Simulation summary

Formula; Space group; System; Method; Remark; Result; experiment
monoclinic Pb5Mg2S5Se2; Cm; neutral point defect Se(S) (site 4 of 5), 42-atom simulation cell; hybrid DFT (HSE06); -; "calculated widest gap near the Fermi level 0.583 eV; calculated gap between filled and empty levels 0.583 eV"; -
trigonal Cd3Mg3Se4Te2; P3m1; neutral point defect Mg(Se) (site 2 of 4), 48-atom simulation cell; hybrid DFT (HSE06); doubtful; "calculated widest gap near the Fermi level 0.995 eV; net spin moment of the cell 0.499 μB; largest spin moment on one atom 0.054 μB"; -
monoclinic Zn3Cd2Be2S7; Cm; neutral point defect Vac(S) (next to 1 Be, 1 Cd and 2 Zn), 42-atom simulation cell; evGW@r²SCAN; -; "calculated widest gap near the Fermi level 3.616 eV; calculated gap between filled and empty levels 3.616 eV"; -
CuCNS; P63mc; -; TM; -; "calculated widest gap near the Fermi level 1.918 eV; calculated gap between filled and empty levels 1.918 eV"; band gap = 3.6 eV
MgHgSn2P4; I-4; -; hybrid DFT (HSE06); -; "calculated widest gap near the Fermi level 1.320 eV; calculated gap between filled and empty levels 1.320 eV"; -
stannite CdCu2GeTe4; -; -; r²SCAN+rVV10; -; "calculated widest gap near the Fermi level 0.411 eV; calculated gap between filled and empty levels 0.142 eV"; -
GaAlAsSb; P1; neutral As-on-Al antisite (site 1 of 3), 36-atom cell; MN12-SX; doubtful: the step to a band edge, which was taken from another method's bands, may not hold here; "calculated widest gap near the Fermi level 0.685 eV; calculated gap between filled and empty levels 0.685 eV"; -
hexagonal InGaO3; P63/mmc; Ca substituting for In, 1 in 6; DFT-LDA; -; "calculated widest gap near the Fermi level 1.624 eV; calculated gap between filled and empty levels 0.000 eV"; undoped InGaO3 (β-Ga2O3 type, C2/m): band gap = 3.3 eV (approximate)
monoclinic Zn6S3Se2Te; Cm; neutral point defect Te(i), 36-atom simulation cell; hybrid DFT (HSE06); -; "calculated widest gap near the Fermi level 1.889 eV; calculated gap between filled and empty levels 1.889 eV"; -
high-pressure Ama2 lithium tetrahydridoborate; -; neutral point defect Cu(i), 48-atom simulation cell; TASK; doubtful; calculated widest gap near the Fermi level 1.891 eV; -
rhombohedral Al2S3 (dialuminum trisulfide); R-3; -; hybrid DFT (HSE06); -; "calculated widest gap near the Fermi level 3.230 eV; calculated gap between filled and empty levels 3.230 eV"; Al2S3 (P61): band gap = 4.1 eV
Cs2SnCl6; P-3m1; -; HISS; -; "calculated widest gap near the Fermi level 4.807 eV; calculated gap between filled and empty levels 4.807 eV"; Cs2SnCl6 (vacancy-ordered double perovskite, Fm-3m): band gap = 3.9 eV
CsVP2S7; C2; -; hybrid DFT (HSE06); -; "calculated widest gap near the Fermi level 2.357 eV; calculated gap between filled and empty levels 2.357 eV; largest spin moment on one atom 1.843 μB"; -
Y3Sc3In2N8; R-3m; O substituting for N (site 3 of 4), 1 in 24; hybrid DFT (HSE06); -; "calculated widest gap near the Fermi level 1.351 eV; calculated gap between filled and empty levels 0.000 eV"; -
KNaHgTe2; I-4m2; Sr substituting for K, 1 in 9; DFT (r2SCAN); -; "calculated widest gap near the Fermi level 0.432 eV; calculated gap between filled and empty levels 0.000 eV"; -
Sr2ScTaO6; C2/m; Mo substituting for Ta, 1 in 4; DD-r²SCANH; doubtful; calculated widest gap near the Fermi level 2.816 eV; -